DFT results

Calculations on Pb$_3$TeI$_4$ (P$\bar{3}$m1) with r²SCAN+rVV10 yield a Pb s character of the valence band edge of 16 %.
With DFT (r2SCAN), we obtain for Pd$_2$RbCsF$_6$ (Fm$\bar{3}$m) a V/N of 16.3 Å³/atom.
With DFT (PBE), we obtain for Ta3RhB4 (Pmmm) a calculated energy gap of 0.00 eV.
Calculations on Th$_3$Y$_4$Te$_{12}$ (Cm) with r²SCAN+rVV10 yield a formation energy per atom of -1.51 eV per atom.
Calculations on Na$_2$N$_3$F (C2/m) (metal: Na) with DFT (r2SCAN) yield a reductive stability limit versus sodium metal of 0.24 V, a Na capacity of the first reduction step of 125 mAh/g, an anodic limit vs. Na of 0.52 V and a specific capacity for sodium removal in the first oxidation step of 250 mAh/g.
Calculations on Sc2Hf5O13 (Cm) with DFT (PBE) yield a mass density of 6.96 g/cm3 and a cohesive energy E$_c$ of 7.48 eV per atom.
Calculations on AlMn$_2$ThGe (I4mm) with DFT (PBE) yield a highest magnetic moment on any atom of 2.72 μB, a spontaneous magnetization of 0.00 T, a magnitude of the spin polarization at the Fermi level of 0.0 % and an energy advantage of parallel spin alignment over the best alternative arrangement of -12 meV per magnetic atom.
Calculations on hexagonal BiK$_3$ (P6$_3$/mmc) with hybrid DFT (HSE06) yield a calculated energy gap of 0.54 eV.
Calculations on TiAc$_2$SeS$_4$ (P2$_1$) with r²SCAN+rVV10 yield a formation energy per atom of -2.12 eV per atom.
Calculations on PdIrMn$_2$ (P4/mmm) with DFT (PBE) yield a V/N of 14.0 Å³/atom.
With DD-r²SCANH with spin-orbit coupling, we obtain for BaCsCl$_3$ (Pnma) a calculated energy gap of 8.41 eV.
Calculations on NH12AlSeO12 (R3) with a learned potential, on a structure that the potential relaxed and DFT didn't yield a mean atomic volume of the structure optimised with a machine-learned potential and not with DFT of 9.23 Å³/atom, a MLFF formation energy E$_{form}$ of the MLFF-optimised structure without DFT re-optimisation of -1.178 eV per atom and a MLP-predicted formation energy with respect to competing phases for a structure relaxed by the MLP only, without DFT of 48 meV per atom.
With DFT (r2SCAN), we obtain for AuCs$_2$O$_2$I (P2$_1$/m) a formation energy per atom of -1.17 eV per atom.
With PBEsol+DMFT at 600 K with a fixed double counting, paramagnetic, we obtain for MnCoSi (P-62m) (double counting: fixed, kelvin: 600) a PM-state E$_{gap}$ (DMFT) of 0.0 eV, a DMFT long-time local moment along one axis in the paramagnetic state, maximum over sites of 2.8 μB and a largest single-axis instantaneous local moment from dynamical mean-field theory of 3.15 μB.
With DFT (PBE), we obtain for scheelite ReKO$_4$ a modulus of rigidity (G) of 10 GPa and a tensile modulus of 25 GPa.
Calculations on Re$_2$SiN$_3$ (P$\bar{3}$m1) with DFT (r2SCAN) yield a formation energy per atom of -0.31 eV per atom.
With DFT (PBE), we obtain for LiSbF$_6$ (R$\bar{3}$) a mass density of 3.43 g/cm3, a formation energy ΔE$_{cp}$ relative to the most competing phases of -134 meV per atom and a cohesive energy E$_c$ of 3.91 eV per atom.
With hybrid DFT (HSE06), we obtain for AlCs$_3$H$_4$I$_2$ (P4/nbm) a calculated energy gap of 5.14 eV.
Calculations on BeMgO$_2$ (Pna2$_1$) with hybrid DFT (HSE06) yield a calculated minimum vertical gap between the valence and conduction bands of 6.58 eV, a mass density of 3.01 g/cm3 and a formation energy ΔE$_{cp}$ relative to the most competing phases of 93 meV per atom.
Calculations on PdFeRbF$_6$ (P4/nmm) with r²SCAN+U yield a mass density of 4.30 g/cm3 and a formation energy ΔE$_{cp}$ relative to the most competing phases of 23 meV per atom.
With hybrid DFT (HSE06), we obtain for Rb2Ag2GeS4 (Fddd) a calculated energy gap of 2.93 eV.
With DFT (r2SCAN), we obtain for BiNbTi$_2$ (Ama2) a calculated energy gap of 0.00 eV.
With r²SCAN+rVV10, we obtain for SnCaCs$_2$Te$_4$ (I$\bar{4}$2m) a formation energy per atom of -1.11 eV per atom.
With DFT (r2SCAN), we obtain for TlY (P4/mmm) a V/N of 26.9 Å³/atom. In experiments on TlY (Pm-3m), the volume is 26.39 Å³/atom (diffraction).